Compound; Symmetry; measured; Theory; HSE06 bulk modulus [GPa]; HSE06 shear modulus G [GPa]; HSE06 Young's modulus [GPa]
calcite-type InBO3; R-3c; bulk modulus = 158 GPa (synchrotron powder XRD in a diamond anvil cell at room temperature); hybrid DFT (HSE06); 174; 78; 203
SrMg₂N₂; P-3m1, #164; -; hybrid DFT (HSE06); 103; 77; 186
BiInTe; Pnma, #62; -; hybrid DFT (HSE06); 19; 12; 31
Zn₂InPN₄; Pmn2₁, #31; -; hybrid DFT (HSE06); 180; 92; 237
popovite (Cu₅O₂(AsO₄)₂); -; -; hybrid DFT (HSE06); 82; 44; 111
Ba₂ZnMoO₆; Fm-3m, #225; -; hybrid DFT (HSE06); 138; 62; 162